At the r2SCAN+rVV10 level, MoSe2 [C2/m] shows a V/N of 21.1 Å³/atom.

At the DFT-r2SCAN level, RuGe3O8 [Immm] (on the lattice of RuIr3O8) shows a largest atomic spin magnetic moment of 1.506 μ_B.

At the PET-MAD-S 1.6+D3(BJ) (machine-learned potential) level, PbHfO3 [Amm2] shows a V/N of 14.2 Å³/atom. As measured, PbHfO3 (Pbam) has a volume of 14.12 Å³/atom (diffraction).

According to MACE-MPA-0 (machine-learned potential), Tl2FeSnTe4 [I-42m] has an ω_max(Γ) of the simulation cell of 192.2 cm^-1.

At the DFT-PBEsol level, PtPdSi [Amm2] (-1.5% uniaxial strain along [100]) shows an electronic density of states near the Fermi level (within about 0.2 eV) of 0.204 states/eV per atom, a strain energy of 0.905 meV per atom and a uniaxial stress (tension positive) of -1.305 GPa.

At the DFT-r2SCAN level, SrO2 [I4/mmm] (-2% uniaxial strain along [100]) shows a strain energy of 2.572 meV per atom and a uniaxial stress (tension positive) of -2.986 GPa.

At the DFT-PBEsol level, VMn2Ge [P4/mmm] (+2.4% biaxial strain in the (100) plane) shows a total magnetic moment per atom of 0.24 μ_B/atom.

According to rVV10, W2MoSe2Te4 [P3m1] has a lattice constant a of 3.508 Å, a lattice parameter c of 21.43 Å, a density ρ of 8.229 g/cm³ and an average nearest-neighbor distance of 2.704 Å.

At the DFT-PBEsol level, RhCo2Ir2Al5 [P4/mmm] (on the lattice of RhCo2Ni2Al5) shows an electronic density of states near the Fermi level (within about 0.2 eV) of 0.275 states/eV per atom, a spin polarization near E_F of 4.76 %, a Voigt–Reuss–Hill shear modulus of 147.3 GPa, an E_VRH of 375.0 GPa, a stiffness matrix element C11 of 449.9 GPa and a stiffness matrix element C12 of 192.7 GPa.

According to DFT-r2SCAN, Sc3PtGa5 [P-62m] has an electronic density of states near the Fermi level (within about 0.2 eV) of 0.228 states/eV per atom.

According to DFT (LDA), Heusler LuNi2Sn (on the lattice of UNi2Sn) has an electronic density of states near the Fermi level (within about 0.2 eV) of 0.647 states/eV per atom, a mean magnitude of the group velocity on the Fermi surface of 4.006 10⁵ m/s and a largest atomic spin magnetic moment of 0.000 μ_B.

According to PET-OMat-S (machine-learned potential), PtCuAl2 [Cmme] has a bulk modulus B_0 of 148 GPa.